SOGGA predicts that NaCa$_{2}$SbO (P4/mmm, #123) has a calculated bandgap of 0.54 eV.
HSE06 predicts that CuAgP (F-43m) has a calculated bandgap of 0.00 eV.
mBEEF predicts that YAu3P (I4mm) (remark: doubtful: it relaxed to a cell whose proportions differ from the given one's by over 8%) has a heat of formation of -0.62 eV per atom.
HSE06 predicts that ZrCu2Ni2Ga (Imm2) (+1% biaxial strain in the (001) plane) (remark: without LO-TO splitting) has a highest optical phonon frequency at Γ of 353 cm-1.
LDA predicts that MgScIrRh (F$\bar{4}$3m, #216) has a calculated bandgap of 0.00 eV.
r2SCAN+rVV10 predicts that Ag$_{2}$CdSnSTe$_{3}$ (Cm, #8) (remark: doubtful: the gap is so narrow that the bands may be inverted) has a conduction-band effective mass of 0.07 m₀.
MACE-MPA-0 (machine-learned potential) predicts that TaAs (tantalum arsenide) (I4$_{1}$md, #109) (strained +4.5% in shear between [001] and [110]) has an energy relative to the unstrained structure of 15.01 meV/atom and a shearing stress of 6.052 GPa.
r2SCAN gives Nb2Ga5Pd (C222) a V/N of 15.8 A^3/atom.
r2SCAN predicts that Ta2MoCN2 (Ama2) has a heat of formation of -0.80 eV per atom.
optPBE-vdW gives Mg$_{2}$Ir$_{3}$Sb (P$\bar{3}$m1, #164) a heat of formation of -0.32 eV per atom.
r2SCAN gives SrHgO$_{2}$ (P6$_{3}$/mmc, #194) (remark: without LO-TO splitting) a highest optical phonon frequency at Γ of 723 cm-1.
r2SCAN+D3(BJ)-ATM gives SrCaMgTeO$_{6}$ (Cm, #8) (remark: doubtful: it includes the strain energy of another functional's geometry) a heat of formation of -2.59 eV per atom.
r2SCAN predicts that NiPdAg$_{2}$O$_{4}$ (P2/m, #10) (ε$_{biax}$ = +1% in the (001) plane) has a unit-cell edge length a of 6.183 Å, a lattice constant b of 2.904 Å, a unit-cell edge length c of 6.287 Å, a crystal density of 7.295 g/cc, a ⟨d$_{NN}$⟩ of 1.985 Å and a d$_{min}$(Ag–first shell) of 2.097 Å.
r2SCAN gives Ga$_{6}$P$_{2}$As$_{3}$Sb (P$\bar{4}$m2, #115) (ε$_{biax}$ = +1% in the (001) plane) an energy relative to the unstrained structure of 1.736 meV/atom and a mean biaxial stress (tension positive) of 1.206 GPa.
HSE06 gives Pd2Cu2InSn (I4mm) (remark: without LO-TO splitting) a highest optical phonon frequency at Γ of 195 cm-1.
Measurements on VB2 (P6/mmm) find a volume of 7.93 Å³/atom (295 K, diffraction). TPSS gives AlB2-type VB2 (P6/mmm) a V/N of 7.7 A^3/atom.
G0W0+BSE predicts that Ga2Si4O11 (P-1) has a binding energy of the lowest Q = 0 exciton of 1.406 eV, an energy of the first bright exciton of 5.311 eV and a refractive index n at 589 nm with electron-hole interaction of 1.583.
As measured, AgAlO2 (P63/mmc) has a volume of 11.09 Å³/atom (diffraction). r2SCAN predicts that AgAlO2 (P3m1) has a V/N of 10.7 A^3/atom.
PBEsol gives Hf2Si (I4/mcm) a density of states within about 0.2 eV of the Fermi energy of 0.413 states/eV per atom.
GFN1-xTB (tight binding) predicts that Al$_{6}$PAs$_{5}$ (P$\bar{4}$m2, #115) has a C$_{44}$ of 39.47 GPa, a Poisson's ratio (Voigt–Reuss–Hill average) of 0.311, a Vickers hardness H$_{V}$ from an empirical formula of 4.424 GPa, a polycrystalline longitudinal sound velocity of 5.422 km/s, a speed of sound (shear waves, polycrystal) of 2.839 km/s and a Debye characteristic temperature from elastic data of 339.5 K.
Experiment gives BaSi2 (orthorhombic, Pnma) a highest zone-centre phonon of 486 cm⁻¹ (film, Raman microscopy). HSE06 predicts that BaSi$_{2}$ (barium disilicide) (P6/mmm, #191) (+1% [11$\bar{2}$0] uniaxial strain) (remark: without LO-TO splitting) has a highest optical phonon frequency at Γ of 448 cm-1.
r2SCAN gives AuGaTe$_{2}$ (I$\bar{4}$2d, #122) (+3.6% axial strain along [110] at fixed cross-section) an energy relative to the unstrained structure of 10.38 meV/atom and a uniaxial stress (tension positive) of 2.949 GPa.
LDA predicts that MoNiSn (P6$_{3}$/mmc, #194) (at the lattice parameters of NbNiSn) has a net magnetization of 0.00 μ_B/atom.
HISS predicts that TaW$_{2}$B$_{6}$ (R$\bar{3}$m, #166) has a density of states within about 0.2 eV of the Fermi energy of 0.227 states/eV per atom.